Simulation summary

According to r²SCAN, LaOsH6 (space group R-3m, rhombohedral) (in the ThOsH6 lattice) has a density of states within about 0.2 eV of the Fermi level of 0.193 states/eV per atom and a spin polarisation near the Fermi level of -90.27 %.
According to HISS+SOC, AuCuIn2Te4 (space group I-4, tetragonal) has a volume of 31.4 Å³/atom.
According to GGA-PBEsol, Ca3MgAg2 (space group P4/mmm) has a resistivity at 300 K of 13.7 μΩ cm.
According to MGGAC, powellite (calcium molybdenum oxide) ((110) in-plane biaxial strain of +0.5%) has a computed band gap of 4.14 eV. As measured, unstrained CaMoO4 (I41/a) has a band gap of 4.76 eV (single crystal, optical absorption edge).
According to r2SCAN+D3(BJ), Ca3As2P (space group P-62m, hexagonal) (-1.5% strain applied along the [0001] axis) has a computed band gap of 0.21 eV.
At the r2SCAN+D3(BJ) level, ZrTiS6 (space group Pm, monoclinic) shows a computed smallest direct gap of 0.898 eV.
According to HSE12, Mg2ZrLi (space group P4/mmm, tetragonal) has a computed band gap of 0.00 eV.
According to SevenNet-l3i5 (machine-learned potential), calcium disulphide (space group Immm, orthorhombic) has a lowest optical phonon at the zone centre (negative if imaginary) of 126.9 cm⁻¹.
At the GGA-PBEsol level, Hf4Nb4NiPd3 (space group I4mm, tetragonal) shows a bulk modulus of 160 GPa.
According to GGA-PBEsol, Mg3Y (space group I4/mmm, tetragonal) has a volume of 24.3 Å³/atom.
According to DFT-LDA, TaGe (space group Fm-3m) has a volume of 17.2 Å³/atom.
At the PET-MAD-S 1.6 (machine-learned potential) level, Sr2AgO2Cl (space group R-3m, rhombohedral) shows a lowest optical phonon at the zone centre (negative if imaginary) of 54.31 cm⁻¹, a mean lattice thermal conductivity at 300 K of 4.485 W/(m K), a lattice thermal conductivity across the c axis at 300 K of 4.938 W/(m K), a lattice thermal conductivity along the c axis at 300 K of 3.577 W/(m K) and a mean lattice thermal conductivity at 300 K with a single isotope of each element of 4.536 W/(m K).
According to r2SCAN+D4, Sr2Cd4AlInSi2 (space group C2) (at 1.5 GPa) has a density of states within about 0.2 eV of the Fermi level of 0.210 states/eV per atom.
According to HSE, LiTiIrSn (space group F-43m, cubic) has a computed band gap of 1.76 eV.
At the MACE-MPA-0 (machine-learned potential) level, CaFe2Al3 (space group P4/mmm, tetragonal) (+2.25% shear, axes [110] and [001]) shows an energy relative to the unstrained cell of 1.803 meV/atom and a shear stress of 1.636 GPa.
According to GGA-PBEsol, Mg2LiCuV2O8 (space group Amm2, orthorhombic) has an electron effective mass of 3.78 m_e.
At the GGA-PBEsol level, Ba2LaTaO6 (space group R-3) (remark: without LO-TO splitting) shows a highest zone-center phonon of 773 cm-1.
According to GGA-PBEsol, Ba2SrCdS4 (space group Cmmm, orthorhombic) (remark: doubtful) has a hole mass (harmonic mean over directions) of 0.523 m_e.
According to r²SCAN, Fe3Al2Si (space group P-3m1) has a formation energy of -0.20 eV/atom.
According to BEEF-vdW, Ta6AlSi (space group Pm-3) has a formation energy of -0.17 eV/atom.
At the rev-vdW-DF2 level, PtPdTe3S (space group P3m1, trigonal) shows a volume of 23.7 Å³/atom.
According to r²SCAN, SnSi2Ge2 (space group Cm) (at 0.5 GPa) has a lowest optical phonon at the zone centre (negative if imaginary) of 60.77 cm⁻¹.
At the MS1 level, AuAlTe2 (space group I-42d, tetragonal) shows a volume of 29.5 Å³/atom.
At the rVV10 level, LiScNiPb (space group F-43m, cubic) shows a volume of 16.9 Å³/atom.
According to DFT-LDA, IrPtSi (space group F-43m, cubic) has a bulk modulus of 274 GPa.
At the AM05 level, hexagonal delafossite YCuO2 (P = 2.5 GPa) shows a volume of 14.9 Å³/atom.
According to MACE-MPA-0 (machine-learned potential), Sr2CuRuFe2Si4 (space group C222, orthorhombic) has a bulk modulus of 74 GPa.
According to r²SCAN, L12 NbRu3 (remark: without LO-TO splitting) has a highest zone-center phonon of 201 cm-1.
According to DFT-LDA, FrRbKNaOBr2 (space group Imm2, orthorhombic) (remark: doubtful) has a mean electronic relative permittivity of 3.245 and a long-wavelength refractive index (mean over directions) of 1.802.
At the HSE level, InAl5As3P3 (space group P3m1, trigonal) ((0001) in-plane biaxial strain of -1%) shows a computed smallest direct gap of 2.010 eV, an energy relative to the unstrained cell of 2.484 meV/atom and a mean in-plane stress, positive in tension of -1.792 GPa.
At the r2SCAN0+SOC level, SnPbS2 (space group Pm) (remark: doubtful: the cells may differ in a second way, such as a distortion that only some of them made, so their differences needn't come from the stated change) shows a computed smallest direct gap of 1.800 eV.
At the DFT-LDA level, half-Heusler TiPtGe (space group F-43m, cubic) (+2% strain applied along the [001] axis) shows an energy relative to the unstrained cell of 2.416 meV/atom and a uniaxial stress, positive in tension of 2.285 GPa.